First-principles data

CaZrTi₂O₇ (C2) / HSE06+BSE / exciton binding energy (lowest direct state) 1.091 eV / excitation energy of the lowest-lying bright excitonic state 4.510 eV / refractive index at 589 nm including excitonic effects 2.156
IrNi₅ (P6̄2m), at 8 GPa / DFT-r2SCAN / density of states within about 0.2 eV of the Fermi energy 1.177 states/eV per atom / spin polarization around the Fermi energy -72.08 % / maximum site-projected spin moment 0.841 Bohr magnetons
SrCaFeGeO6 (P42/mmc) / DFT-PBEsol / net magnetic moment μ 0.38 μB/atom
HfSeBr₂ (R3m) / DFT-PBEsol (remark: doubtful: it relaxed to a cell whose proportions differ from the given one's by over 8%) / incompressibility 19 GPa
In2Ga2PSb3 (R-3m) / DFT-r2SCAN / incompressibility 63 GPa
Cs₂InI₅ (P4/mmm) / LDA (VWN) / calculated electronic band gap 0.74 eV
ScMnFe₂C (P4/mmm) / DFT-PBEsol (remark: doubtful) / frequency of the lowest Γ-point optical mode (negative values denote imaginary frequencies) 149.1 cm-1
AgSbTe2 (Amm2) / DFT (LDA) / volume per atom 26.6 A^3/atom; vs lab value: AgSbTe2 (P4/mmm): volume = 27.91 Å³/atom (293 K, diffraction)
CoCu₄In (F4̄3m), +1.6% biaxial strain in the (001) plane / DFT-r2SCAN (remark: doubtful: the cells may be in different spin or electronic states, so their differences needn't come from the stated change) / volume per atom 13.4 A^3/atom
V3ReS6Se2 (Imm2) / HSEsol / net magnetic moment μ 0.17 μB/atom
Sr₂CoAsO₆ (I4/m) / PBEsol+DMFT (remark: not the ground state) / maximum long-time d-shell magnetic moment in the paramagnetic phase 3.687 Bohr magnetons / instantaneous d-shell moment (maximum over sites) 3.724 Bohr magnetons
CaMg5Se6 (C2/m) / rSCAN / calculated electronic band gap 2.75 eV
HgP₂ (R3m) / rev-vdW-DF2 / C33 31.82 GPa / C44 3.69 GPa / VRH Poisson's ratio 0.275 / harmonic mean of the directional hole effective masses 0.365 mₑ
IrRuZnGa (F4̄3m) / DFT (LDA) / density of states within about 0.2 eV of the Fermi energy 0.947 states/eV per atom / average Fermi velocity 4.296 10⁵ m/s
ordered Zn₀.₅Hg₀.₅S₀.₅Se₀.₅ (P3m1), -4.5% biaxial strain in the (10-10) plane / DFT-r2SCAN / calculated electronic band gap 0.69 eV
O3-NaTiO₂ (R3̄m) / DFT-r2SCAN / density of states within about 0.2 eV of the Fermi energy 0.524 states/eV per atom / average Fermi velocity 2.988 10⁵ m/s
ordered Sn₀.₂₅Ge₀.₅Si₀.₂₅O₂ (P4̄) / DFT-PBEsol / threshold energy for strong absorption (10 per micrometer) 4.001 eV / reflectance at 589 nm 7.749 % / real part of the complex refractive index at 589 nm 1.772 / imaginary part of the refractive index at 589 nm 0.000 / real part of the complex refractive index at 193 nm 1.797 / imaginary part of the refractive index at 193 nm 0.416
La₂PdCu (P4/mmm) / DFT-PBEsol / Debye characteristic temperature from elastic data 159.1 K
CsAlS₂ (C2/c) / GW (G0W0 from HSE06) / calculated smallest valence-to-conduction band gap at the same k-point 5.671 eV
CoPt7 (Fm-3m), +2% biaxial strain in the (001) plane / DFT-HSE06 (remark: doubtful) / density of states within about 0.2 eV of the Fermi energy 0.519 states/eV per atom / ΔE vs. the undeformed cell 9.739 meV atom⁻¹ / ⟨σ∥⟩ (tension positive) 5.097 GPa
Zr₄Pd₄In₂BiSb (I4̄), +1.5% biaxial strain in the (001) plane, other dimensions held / MS0 / calculated smallest valence-to-conduction band gap at the same k-point 0.510 eV
C₂P₂Te₃ (Pnma) / DFT (LDA) / harmonic mean of the directional hole effective masses 0.821 mₑ
TaZr2TiN2 (Amm2) / PET-OMat-S (machine-learned potential) / enthalpy of formation -1.20 eV/atom
cubic perovskite strontium metasilicate / rSCAN (remark: doubtful) / harmonic mean of the directional hole effective masses 0.917 mₑ
Mg2Ta2O7 (C2/m) / B3LYP / calculated electronic band gap 5.72 eV
PtFeCo6 (Cmmm) / DFT-r2SCAN / volume per atom 11.7 A^3/atom
ordered Hf₀.₅Zr₀.₂₅Ti₀.₂₅N (C2/m) / DFT-r2SCAN / density of states within about 0.2 eV of the Fermi energy 0.363 states/eV per atom
NbCo₂Pt (P4/mmm) / DFT-PBEsol / C12 199.1 GPa / C13 190.5 GPa / C33 383.4 GPa / C44 183.1 GPa / maximum site-projected spin moment 0.451 Bohr magnetons / VRH Poisson's ratio 0.266
LiLa₂O₃H (Immm), +1.5% shear strain between [100] and [010] / DFT-HSE06 / electron band mass 0.58 mₑ
ZnTiO3 (Pnma) / rigid-ion Morse (force field) / shear modulus (VRH average) 101.9 GPa / Young's modulus E in the Hill approximation 254.2 GPa / VRH Poisson's ratio 0.248 / longitudinal sound velocity vl (polycrystalline) 7.528 km s⁻¹ / polycrystalline shear wave velocity 4.360 km s⁻¹ / Debye characteristic temperature from elastic data 668.9 K
SrY₂Se₄ (P2/m) / HSE12s / calculated electronic band gap 2.11 eV
NbMoF6 (Fm-3m) / DFT-r2SCAN / net magnetic moment μ 0.12 μB/atom